Simulation summary

Li2FeBr4 (Cmmm), neutral Br vacancy (4-fold site), 28-atom cell
functional: r²SCAN
remark: doubtful: the run may have ended in a false, metastable or unconverged electronic or spin state
largest spin moment on one atom: 3.516 μB

SrMgCuF8 (Cm)
functional: mTASK
largest spin moment on one atom: 0.738 μB

LaIr2O6 (P-31m)
functional: HSE12s
largest spin moment on one atom: 0.857 μB

triclinic CuWO4 (P-1)
functional: PBEsol+U
remark: not the ground state
largest spin moment on one atom: 0.001 μB
lab value: ordered moment 0.67 μB (triclinic cuproscheelite, for Cu)

CrAlSe3 (Cmc21)
functional: rVV10
largest spin moment on one atom: 2.942 μB

Ti3CrN4 (Pmmm), neutral missing Cr atom, supercell size: 32 atoms
functional: HSE
largest spin moment on one atom: 2.438 μB

MgSnCoF6 (P312), (11-20) surface plane, 5.3-Å-thick slab
functional: r²SCAN
largest spin moment on one atom: 2.606 μB

FeBi2F8 (C2/m)
functional: BEEF-vdW
largest spin moment on one atom: 3.665 μB

LiNbO3-type ZnSnO3 (R3c), Re substituting for Zn, 1 in 8
functional: LDA
remark: doubtful: differences from other cells or methods may come from unequal k-meshes, smearings or other settings
largest spin moment on one atom: 2.179 μB

modified spinel zinc silicate, Ni incorporated on the Si sublattice, 1 in every 4 substituted
functional: r²SCAN
largest spin moment on one atom: 1.956 μB

V3S4 (trivanadium tetrasulfide) (C2/m), (010) surface plane, 4.8-Å-thick slab
functional: HSE
remark: not the ground state; doubtful
largest spin moment on one atom: 2.259 μB

Na2CaSnBr6 (R3), Hg substituting for Na (site 2 of 2), 1 in 6
functional: r²SCAN
remark: doubtful: two programs disagree under PBEsol
largest spin moment on one atom: 0.398 μB